Simulation summary

Formula	Space group	System	Method	Remark	Result	experiment
tetragonal InLuLi2O4	I-4m2	-	DFT (PBEsol)	-	conduction-band effective mass 0.37 mₑ	-
rhombohedral ZnCaC2O6	R-3	-	DFT (PBE)	doubtful: it includes the strain energy of another functional's geometry	formation energy -1.9 eV per atom	-
SnMoSe3Te	P3m1	-	vdW-DF-cx	-	density of states at the Fermi energy 0.323 states/eV per atom	-
monoclinic Ni2Pt2GeSi3	Pm	-2% biaxial strain in the (010) plane	DFT (LDA)	-	density of states N(E) averaged over approximately E_F ± 0.2 eV 0.324 states/eV per atom	-
Ta2TiVGe4	P2/m	-	PET-OMat-S (machine-learned potential)	-	formation energy -0.1 eV per atom	-
Ag	R-3m	-	EAM (force field)	-	volume 17 Å^3/atom	Ag (Fm-3m): volume = 17.06 Å³/atom (diffraction)
trigonal PbSnCaCl6	P312	+2.4% biaxial strain in the (0001) plane	DFT (PBEsol)	-	volume 29 Å^3/atom	-
rhombohedral Co2LaGd2	R-3	-	PBE+U	-	a-axis length 8.733 Å; lattice constant c 15.89 Å	-